First-principles data

YScAlN3 (space group No. 8), +1% strain applied along the [010] axis
functional: MS2
calculated smallest valence-to-conduction band gap at the same k-point: 1.228 eV

CdF2, 2D form
functional: RPBE
IP: 8.61 eV

PbO, 2D form, ε_yy = +3%, other strain components zero, y in-plane and ⊥ shortest lattice vector
functional: PBE
E_vac − E_CBM: 2.12 eV

BaLaNi2S6 (space group Fm-3m), on the lattice of CaLaNi2S6
functional: PBEsol
density of states N(E) averaged over approximately E_F ± 0.2 eV: 0.647 states/eV per atom
largest local spin magnetic moment μ_spin: 0.000 μB

scheelite-type NaReO4, lattice parameters set to AgReO4 values
functional: PBE
B_0: 22 GPa

ordered Mg0.5Cd0.25Zn0.25S (space group No. 121)
functional: PBE
remark: without LO-TO splitting
highest phonon wavenumber at q = 0 (without LO–TO splitting): 333 cm-1

BaHfNi4Al6 (space group No. 191)
functional: revTPSS
calculated band gap E_g: 0.00 eV

Li2NiGaF7 (space group Ima2)
functional: PBE+U
net magnetic moment μ: 0.00 μB per atom

brookite TiO2, -3% strain applied along the [001] axis
functional: LDA
m_h* (harmonic average over directions): 1.503 m0
observed: unstrained TiO2 (anatase, I41/amd): hole mass = 0.8 m_e (298 K)

PbF2 (space group No. 225), under biaxial strain of +2.4% in the (001) plane
functional: PBE
crystal density: 7.379 g/cm3
⟨d_NN⟩: 2.618 Å
smallest first-neighbour distance of lead: 2.618 Å
longest Pb–neighbour distance in the first coordination sphere: 2.618 Å
relative change in the (001) interplanar spacing: -2.186 %
observed: unstrained PbF2 (fluorite, Fm-3m): density = 7.763 g/cm³ (single crystal, 291 K)

ZrCo6Ge3Si3 (space group No. 187), under biaxial strain of +1% in the (0001) plane
functional: SevenNet-l3i5 (machine-learned potential)
strain energy E_s: 2.621 meV/atom
avg. in-plane stress (+ = tension): 3.256 GPa

Sn4C3Ge (space group Amm2)
functional: MACE-MPA-0 (machine-learned potential)
wavenumber of the lowest-lying optical phonon at the Brillouin zone centre (negative if imaginary): 64.00 cm-1

ordered In0.2Al0.8N (space group No. 166)
functional: LDA (VWN)
electron band mass: 0.47 m0

4H-Ge (space group No. 194), (0001) plane strained biaxially by +2.4%, remaining dimensions unchanged
functional: Tersoff (force field)
strain energy E_s: 15.06 meV/atom
avg. in-plane stress (+ = tension): 4.206 GPa

PbB2GeO6 (space group R-3)
functional: MACE-MPA-0 (machine-learned potential)
mean atomic volume: 11.4 Å³/atom

NiSi2 (space group Fm-3m), +1.5% shear strain between [001] and [110]
functional: PBE
⟨d_NN⟩: 2.348 Å
smallest first-neighbour distance of silicon: 2.348 Å
longest Si–neighbour distance in the first coordination sphere: 2.366 Å

NiAg2Cu4 (space group No. 107)
functional: EAM (force field)
remark: doubtful: it relaxed to a cell whose proportions differ from the given one's by over 8%
B_0: 111 GPa

TiTaGe2 (space group No. 25), under biaxial strain of -2% in the (100) plane
functional: PBEsol
length of lattice vector a: 3.050 Å
b-axis lattice constant: 4.131 Å
unit cell dimension c: 5.056 Å
crystal density: 9.753 g/cm3
⟨d_NN⟩: 2.681 Å
smallest first-neighbour distance of germanium: 2.671 Å

MgPbO2 (space group No. 99)
functional: vdW-DF-cx
remark: doubtful: it relaxed to a cell whose proportions differ from the given one's by over 8%
electron band mass: 0.52 m0

Pb2CGe (space group No. 156)
functional: LDA
enthalpy of formation: 1.03 eV atom⁻¹

rhombohedral CsGeBr3, under biaxial strain of -1% in the (0001) plane
functional: PBE
remark: doubtful
unit cell dimension c: 10.51 Å
relative change in the (0001) interplanar spacing: 1.187 %
observed: unstrained CsGeBr3 (R3m): a = 7.905, c = 9.976 Å (powder X-ray diffraction)

Sr2OsGeO6 (space group Fm-3m)
functional: MACE-MPA-0 (machine-learned potential)
polycrystalline longitudinal elastic wave velocity v_l: 6.007 km/s
shear sound speed (polycrystalline): 3.277 km/s
Debye characteristic temperature from elastic data: 472.2 K

BiRuO3 (space group No. 161), under biaxial strain of -1.5% in the (0001) plane
functional: PBE
density of states N(E) averaged over approximately E_F ± 0.2 eV: 0.723 states/eV per atom
strain energy E_s: 5.006 meV/atom
avg. in-plane stress (+ = tension): -4.097 GPa

Cs5Sr2As3 (space group No. 139)
functional: LDA
remark: doubtful: it includes the strain energy of another functional's geometry
enthalpy of formation: -0.60 eV atom⁻¹

BaSr2Cr6O12 (space group No. 174)
functional: PBE+U
calculated lowest unoccupied minus highest occupied band energy on the Brillouin-zone sampling grid (can exceed the band gap, 0 if smaller than 0.1 eV): 1.93 eV

NaLaTi2O6 (space group No. 123)
functional: LAK
calculated band gap E_g: 2.62 eV

ordered In0.5Ga0.5N (space group No. 115), under biaxial strain of +1% in the (001) plane
functional: PET-OMAD-S (machine-learned potential)
strain energy E_s: 1.522 meV/atom
avg. in-plane stress (+ = tension): 1.794 GPa

CoAuAl6 (space group P-6m2)
functional: RPBE
mean atomic volume: 16.4 Å³/atom

Fe3SSe2 (space group No. 194)
functional: PBE
mean atomic volume: 15.4 Å³/atom

ordered InSb0.25As0.5P0.25 (space group No. 111)
functional: PBE+D3
calculated band gap E_g: 0.00 eV

MgSiN2 (space group No. 156), under biaxial strain of +1% in the (0001) plane
functional: RPBE
remark: without LO-TO splitting
highest phonon wavenumber at q = 0 (without LO–TO splitting): 1005 cm-1
observed: unstrained MgSiN2 (wurtzite-derived orthorhombic, Pna21): highest zone-centre phonon = 1026 cm⁻¹ (powder, Raman)

Au3Sn (space group No. 225)
functional: PET-OMat-S (machine-learned potential)
mean atomic volume: 19.8 Å³/atom